First-principles data

formula; space group; system; observed; theory; result
aluminium antimonate; P3_121, No. 152; -; -; PBE+D3(BJ); computed lowest direct band-gap energy E_dir 2.778 eV
MnBaSb2; I4/mmm, No. 139; external pressure of 2 GPa; MnBaSb2 (I4/mmm): ordered moment 3.95 μB (for Mn, at 4 K, by neutron diffraction, on a single crystal); PBEsol; maximum atom-resolved spin moment 3.567 μ_B
silver bismuth sulphide; R-3m, No. 166; -; AgBiS2 (P-3m1): volume 22.79 Å³/atom (diffraction); PBE; average volume per atom 22.6 Å^3/atom
calcio-olivine (calcium orthosilicate); -; biaxially strained by +1% in the (100) plane; unstrained Ca2SiO4 (Pnma): volume 13.72 Å³/atom (diffraction); PBEsol; average volume per atom 13.8 Å^3/atom
MgZnO2; Cm; -2% uniaxial strain along [100]; -; PBEsol; "E(ε) − E(0) 1.763 meV atom⁻¹; uniaxial stress (+ tensile, − compressive) -2.208 GPa"
Ru5Si3; P6_3/mcm, No. 193; -; -; PBE; "density 9.107 g/cm³; average nearest-neighbor distance 2.417 Å; a 6.885 Å; c lattice constant 5.238 Å; first-shell ⟨d⟩ at the Ru site 2.778 Å"
HgLi; P-6m2, No. 187; -; HgLi (Pm-3m): volume 17.76 Å³/atom (diffraction); PET-OMat-S (machine-learned potential); average volume per atom 20.6 Å^3/atom
ZnBaAsI; Pmm2, No. 25; -; -; MACE-MPA-0 (machine-learned potential); average volume per atom 40.1 Å^3/atom